First-principles data

| formula | space group | theory | result | experiment |
|---|---|---|---|---|
| CrSnOsO6 | P42nm | r2SCAN+U | calculated smallest valence-to-conduction band separation at the same k-point 0.36 eV | - |
| K2MgSbI | Pmmn | optB86b-vdW | crystal density 3.33 g/cm3; ΔE vs. competing phases 56 meV atom⁻¹ | - |
| BaMn2H6 | P6/mmm | DFT-r2SCAN | mean atomic volume 11.4 Å³ per atom | - |
| CuPt-ordered InGaP2 | R3m | r2SCANh | calculated band gap 1.60 eV | band gap 1.8 eV (CuPt-ordered, 298 K, approximate, spontaneously ordered sample) |
| MoTcS2Br2 | Imm2 | DFT-r2SCAN | mean atomic volume 21.1 Å³ per atom | - |
| LaOSe | I4/mmm | DFT-PBE | crystal density 5.73 g/cm3; crystal binding energy relative to isolated atoms 5.89 eV per atom | - |
| beta-NaFeO2 | - | DFT-PBE | mean atomic volume 13.8 Å³ per atom | volume 13.60 Å³/atom (diffraction) |
| Cu2MnFeS4 | I-42m | DFT-r2SCAN | maximum on-site magnetic moment 4.02 Bohr magnetons; saturation magnetisation μ_0M_s 0.08 T; abs((N_↑ − N_↓)/(N_↑ + N_↓)) at EF 38 %; energy advantage of parallel spin alignment over the best alternative arrangement -155.1 meV per magnetic atom | - |
| Cs3CoI5 | I4/mcm | DFT-PBE | mean atomic volume 50.1 Å³ per atom | Cs3CoI5 (Pnma): volume 47.30 Å³/atom (diffraction) |
| La3ScO6 | R-3 | DFT-r2SCAN | mean atomic volume 16.5 Å³ per atom | - |
| Ru2Be2Si | I4/mmm | DFT-r2SCAN | mean atomic volume 11.3 Å³ per atom | - |
| alpha-PbO2-type MnF2 | - | r2SCAN+U | crystal density 3.98 g/cm3; ΔE vs. competing phases -210 meV atom⁻¹ | density 3.99 g/cm³ (orthorhombic high-pressure phase (II), X-ray density, X-ray diffraction) |